First-principles data

| Crystal | Symmetry | System | expt. | Theory | Result |
|---|---|---|---|---|---|
| cubic spinel germanium nitride | - | -1.5% uniaxial strain along [111] | - | DFT-r2SCAN | calculated smallest direct gap 2.579 eV |
| rock-salt BaO | Fm-3m | -0.5% biaxial strain in the (001) plane | unstrained BaO (Fm-3m): thermal conductivity = 2.3 W/(m K) (300 K), thermal conductivity = 3 W/(m K) (300 K, experimental value quoted from Landolt-Börnstein) | DFT-r2SCAN | mean lattice thermal conductivity at 300 K 3.851 W/(m K); lattice thermal conductivity across the c axis at 300 K 3.881 W/(m K); lattice thermal conductivity along the c axis at 300 K 3.791 W/(m K); mean lattice thermal conductivity at 300 K with a single isotope of each element 3.857 W/(m K) |
| Zr2Ir | I4/mcm | +3% shear strain between [100] and [001] | - | DFT-PBEsol | density of states within about 0.2 eV of the Fermi level 1.198 states/eV per atom; energy relative to the unstrained cell 1.863 meV/atom; shear stress 1.021 GPa |
| ScAl2N3 | Cmc21 | - | - | PET-OMAD-S+D3(BJ) (machine-learned potential) | formation energy -1.62 eV per atom |
| LaTi2PdRh | I4mm | - | - | DFT-PBEsol | volume 19.7 Å³ per atom |
| Ca2Sc3GaTe8 | Pm | - | - | DFT-r2SCAN | volume 33.4 Å³ per atom |
| barium aluminum niobate | Fm-3m | at 3 GPa | - | MS2 | calculated band gap 3.32 eV |
| Ta2Sn | I4/mmm | - | - | HSEsol | lowest optical phonon at the zone centre (negative if imaginary) 158.4 cm⁻¹ |